MACE-MPA-0 (machine-learned potential) run on Sc2MnAuC in P4/mmm (remark: not the ground state) finished: modulus of rigidity (Hill average) = 48.36 GPa, E_Hill = 122.9 GPa, C11 = 168.9 GPa, C12 = 38.48 GPa, C13 = 54.36 GPa, C33 = 172.0 GPa
PBEsol run on strontium titanium trioxide (SrTiO₃) in P2₁/m finished: modulus of rigidity (Hill average) = 33.61 GPa, E_Hill = 88.35 GPa, ν (Hill average) = 0.314, aggregate compressional wave velocity V_P = 5.743 km s⁻¹, S-wave velocity of the polycrystalline material = 2.988 km s⁻¹; vs measured: SrTiO3 (Pm-3m): Young's modulus = 285 GPa, Poisson's ratio = 0.23; SrTiO3 (perovskite structure, Pm-3m): longitudinal speed of sound = 8.03 km/s (polycrystal); SrTiO3 (perovskite, Pm-3m): shear modulus = 117 GPa (isotropic aggregate), transverse speed of sound = 4.778 km/s (298 K, Hill average of single-crystal elastic constants, ultrasonic pulse)
MACE-MPA-0 (machine-learned potential) run on WNb3C3 in R3m finished: modulus of rigidity (Hill average) = 94.21 GPa, E_Hill = 253.3 GPa, C11 = 447.3 GPa, C12 = 185.6 GPa, C13 = 189.6 GPa, C33 = 420.2 GPa
r2SCAN run on GaAl₅P₆ in C222 finished: modulus of rigidity (Hill average) = 53.05 GPa, E_Hill = 133.2 GPa, ν (Hill average) = 0.255, estimated Vickers hardness (empirical correlation) = 8.011 GPa, aggregate compressional wave velocity V_P = 7.817 km s⁻¹
SevenNet-l3i5 (machine-learned potential) run on Mg2LaBiO6 in R-3 finished: modulus of rigidity (Hill average) = 59.48 GPa, E_Hill = 152.4 GPa, C11 = 202.4 GPa, C12 = 84.10 GPa, C13 = 68.69 GPa, C33 = 198.4 GPa
PET-OMAD-S (machine-learned potential) run on LaInS₂ in R3m finished: modulus of rigidity (Hill average) = 11.08 GPa, E_Hill = 30.49 GPa, C11 = 61.75 GPa, C12 = 43.45 GPa, C13 = 30.50 GPa, C33 = 46.33 GPa
r2SCAN run on HfSnO4 in Pmmm finished: modulus of rigidity (Hill average) = 105.2 GPa, E_Hill = 272.4 GPa, ν (Hill average) = 0.294, aggregate compressional wave velocity V_P = 6.662 km s⁻¹, S-wave velocity of the polycrystalline material = 3.596 km s⁻¹
PET-OMat-S (machine-learned potential) run on Nb4Rh4BiSb3 in P-43m finished: modulus of rigidity (Hill average) = 30.70 GPa, E_Hill = 85.57 GPa, maximum phonon frequency at Γ (simulation cell) = 213.0 cm-1, mixing enthalpy with respect to F4̄3m NbRhSb and F4̄3m NbRhBi = -0.362 meV per atom, ν (Hill average) = 0.394, aggregate compressional wave velocity V_P = 4.363 km s⁻¹
SevenNet-0 (machine-learned potential) run on YRhF₆ in R3̄ finished: modulus of rigidity (Hill average) = 18.71 GPa, E_Hill = 44.07 GPa, C11 = 39.84 GPa, C12 = 1.38 GPa, C13 = 21.16 GPa, C33 = 57.65 GPa
PBEsol run on CuAl3N2S2 in P-4m2 finished: modulus of rigidity (Hill average) = 56.12 GPa, E_Hill = 147.8 GPa, C11 = 234.3 GPa, C12 = 68.88 GPa, C13 = 114.5 GPa
PBEsol run on In₄PAs₂Sb in P4̄2m finished: modulus of rigidity (Hill average) = 24.82 GPa, E_Hill = 64.54 GPa, C11 = 76.10 GPa, C12 = 42.61 GPa, C13 = 42.80 GPa, C33 = 75.51 GPa
SevenNet-0 (machine-learned potential) run on TiNbSi₂As₂ in P4mm finished: modulus of rigidity (Hill average) = 41.92 GPa, E_Hill = 113.9 GPa, C11 = 198.0 GPa, C12 = 130.9 GPa, C13 = 86.19 GPa, C33 = 211.0 GPa
PET-MAD-S 1.6 (machine-learned potential) run on Zr₂CuAl in I4/mmm finished: modulus of rigidity (Hill average) = 32.76 GPa, E_Hill = 89.04 GPa, C11 = 138.2 GPa, C12 = 66.72 GPa, C13 = 109.5 GPa, C33 = 140.0 GPa
PET-MAD-S 1.6 (machine-learned potential) run on BaZnOPo in P6₃mc finished: modulus of rigidity (Hill average) = 24.48 GPa, E_Hill = 62.63 GPa, C11 = 89.55 GPa, C12 = 40.88 GPa, C13 = 25.18 GPa, C33 = 71.16 GPa
GFN1-xTB (tight binding) run on Al₄NP₃ in Cm finished: modulus of rigidity (Hill average) = 36.47 GPa, E_Hill = 93.70 GPa, maximum phonon frequency at Γ (simulation cell) = 452.9 cm-1, ν (Hill average) = 0.284, estimated Vickers hardness (empirical correlation) = 5.508 GPa, aggregate compressional wave velocity V_P = 7.213 km s⁻¹
LDA run on Al4NAs2P in R3m finished: modulus of rigidity (Hill average) = 36.44 GPa, E_Hill = 96.25 GPa, C11 = 130.5 GPa, C12 = 75.86 GPa, C13 = 50.16 GPa, C33 = 195.3 GPa
PET-OMAD-S (machine-learned potential) run on In₂Ga₅Sb₄As₃ in Cm finished: modulus of rigidity (Hill average) = 26.56 GPa, E_Hill = 67.92 GPa, ν (Hill average) = 0.279, estimated Vickers hardness (empirical correlation) = 4.011 GPa, aggregate compressional wave velocity V_P = 3.943 km s⁻¹, S-wave velocity of the polycrystalline material = 2.184 km s⁻¹
PBEsol run on In₅GaSb₆ in P31m finished: modulus of rigidity (Hill average) = 21.41 GPa, E_Hill = 55.24 GPa, C11 = 74.77 GPa, C12 = 31.70 GPa, C13 = 23.56 GPa, C33 = 87.97 GPa
SevenNet-l3i5+D3(BJ) (machine-learned potential) run on GaAsSiS in P3m1 finished: modulus of rigidity (Hill average) = 19.48 GPa, E_Hill = 50.51 GPa, C11 = 105.4 GPa, C12 = 43.24 GPa, C13 = 18.74 GPa, C33 = 44.82 GPa
PET-MAD-S 1.6 (machine-learned potential) run on Ba₂PtI in P2₁/m finished: modulus of rigidity (Hill average) = 11.84 GPa, E_Hill = 31.05 GPa, maximum phonon frequency at Γ (simulation cell) = 117.6 cm-1, ν (Hill average) = 0.311, aggregate compressional wave velocity V_P = 2.528 km s⁻¹, S-wave velocity of the polycrystalline material = 1.324 km s⁻¹
MACE-MPA-0 (machine-learned potential) run on La2YO3 in P-3m1 finished: modulus of rigidity (Hill average) = 66.48 GPa, E_Hill = 173.4 GPa, C11 = 233.7 GPa, C12 = 102.1 GPa, C13 = 110.0 GPa, C33 = 215.5 GPa
PET-OMAD-S (machine-learned potential) run on Ba₂PCl in R3̄m finished: modulus of rigidity (Hill average) = 15.76 GPa, E_Hill = 40.08 GPa, C11 = 55.67 GPa, C12 = 19.37 GPa, C13 = 20.11 GPa, C33 = 37.43 GPa
PET-OMat-S (machine-learned potential) run on NaAgAu2Se2 in C2/m finished: modulus of rigidity (Hill average) = 5.54 GPa, E_Hill = 14.57 GPa, ν (Hill average) = 0.316, aggregate compressional wave velocity V_P = 1.760 km s⁻¹, S-wave velocity of the polycrystalline material = 0.913 km s⁻¹, θ_D from elastic constants = 99.69 K
MACE-MPA-0 (machine-learned potential) run on PtCu₆Zn in P4/mmm finished: modulus of rigidity (Hill average) = 46.73 GPa, E_Hill = 126.0 GPa, C11 = 232.1 GPa, C12 = 69.05 GPa, C13 = 121.6 GPa, C33 = 162.7 GPa